Calculated properties

Zn3Ni2 (space group P4132, No. 213) by r2SCAN => enthalpy of formation -0.17 eV atom⁻¹
Sc5Pt2 (space group C2/c) by r2SCAN => enthalpy of formation -0.86 eV atom⁻¹
V2Ca3O8 (space group C2/m, No. 12) by r2SCAN => enthalpy of formation -3.08 eV atom⁻¹; vs measured: V2Ca3O8 (R3c): formation enthalpy -3780 kJ/mol, or -3.01 eV/atom (298 K, thermochemical tables)
IrCaH3 (space group Pm-3m, No. 221) by r2SCAN => enthalpy of formation -0.56 eV atom⁻¹
Sn2Li (space group Pbam, No. 55), no spin by r2SCAN => enthalpy of formation -0.16 eV atom⁻¹
NaZrO4B (space group Pnma, No. 62) by r2SCAN => enthalpy of formation -2.90 eV atom⁻¹
Th2ScSi6 (space group P6/mmm) by r2SCAN => enthalpy of formation -0.52 eV atom⁻¹
PtVSc (space group F-43m, No. 216) by PBE => enthalpy of formation -0.31 eV atom⁻¹
LuNa2RbF6 (space group P42, No. 77) by r2SCAN => enthalpy of formation -3.52 eV atom⁻¹
Tl3SeI (space group R-3) by r2SCAN+rVV10 => enthalpy of formation -0.51 eV atom⁻¹
IrSrSi (space group P4/nmm, No. 129) by r2SCAN+rVV10 => enthalpy of formation -0.80 eV atom⁻¹
CsRbBr6 (space group P21) by r2SCAN => enthalpy of formation -1.08 eV atom⁻¹
In3BaLi (space group I-4m2, No. 119) by r2SCAN => enthalpy of formation -0.51 eV atom⁻¹
Zr3Ru3As2Te (space group P-62m) by r2SCAN => enthalpy of formation -0.81 eV atom⁻¹
YNa3I6 (space group R3, No. 146) by r2SCAN+rVV10 => enthalpy of formation -1.51 eV atom⁻¹
WTiK4P4 (space group I222, No. 23) by r2SCAN+rVV10 => enthalpy of formation -0.63 eV atom⁻¹